Computed values

Pb5C2Ge3 (space group R3m), at 4 GPa
functional: optPBE-vdW
density of states within about 0.2 eV of the Fermi energy: 0.249 states/eV per atom

ZnPdLa₂As₂O₂ (space group P4̄m2), -0.8% uniaxial strain along [100]
functional: MS-B86bl
density of states within about 0.2 eV of the Fermi energy: 0.449 states/eV per atom

ordered Hf₀.₅Ti₀.₅Au (space group P4mm), -2.25% biaxial strain in the (001) plane
functional: DFT (r2SCAN)
density of states within about 0.2 eV of the Fermi energy: 0.481 states/eV per atom
mean Fermi velocity ⟨v_F⟩: 4.733 10⁵ m/s
strain energy: 10.98 meV atom⁻¹
avg. in-plane stress (+ = tension): -4.192 GPa

FeC2N2S2 (space group C2/m), -0.75% uniaxial strain along [100]
functional: rVV10
remark: not the ground state
density of states within about 0.2 eV of the Fermi energy: 0.414 states/eV per atom
degree of spin polarisation around E_F: -92.86 %
largest local magnetic moment (spin contribution): 3.229 μB
strain energy: 0.351 meV atom⁻¹
uniaxial normal stress (compression negative): -0.817 GPa
lab value: unstrained FeC2N2S2 (C2/m): ordered moment 4.95 μB (for Fe, 10 K, neutron powder diffraction)

In₂BC₂ (space group I4/mmm)
functional: HSE12
density of states within about 0.2 eV of the Fermi energy: 0.100 states/eV per atom
Hill-averaged shear modulus G_H: 66.22 GPa
E_VRH: 168.5 GPa
C11: 222.1 GPa
C12: 67.95 GPa
C13: 37.57 GPa

Ni-Sn compound Ni₃Sn (space group P6₃/mmc)
functional: DFT (LDA)
density of states within about 0.2 eV of the Fermi energy: 0.566 states/eV per atom

Hf-Ti-Zn compound HfTi₂Zn (space group P4/mmm)
functional: DFT (r2SCAN)
density of states within about 0.2 eV of the Fermi energy: 1.044 states/eV per atom
mean Fermi velocity ⟨v_F⟩: 2.497 10⁵ m/s
direction-averaged Drude plasma frequency: 3.777 eV
ab-plane unscreened plasma frequency: 4.216 eV
c-axis Drude plasma frequency: 2.695 eV
⟨ρλ⟩ (orientational average): 10.88 10⁻¹⁶ Ω m²

Mn-Co-Ga compound Mn₂CoGa (space group F4̄3m), +0.8% biaxial strain in the (111) plane
functional: MS-PBEl
density of states within about 0.2 eV of the Fermi energy: 0.257 states/eV per atom
mean Fermi velocity ⟨v_F⟩: 6.526 10⁵ m/s
degree of spin polarisation around E_F: 88.22 %
largest local magnetic moment (spin contribution): 3.586 μB
strain energy: 1.454 meV atom⁻¹
avg. in-plane stress (+ = tension): 2.657 GPa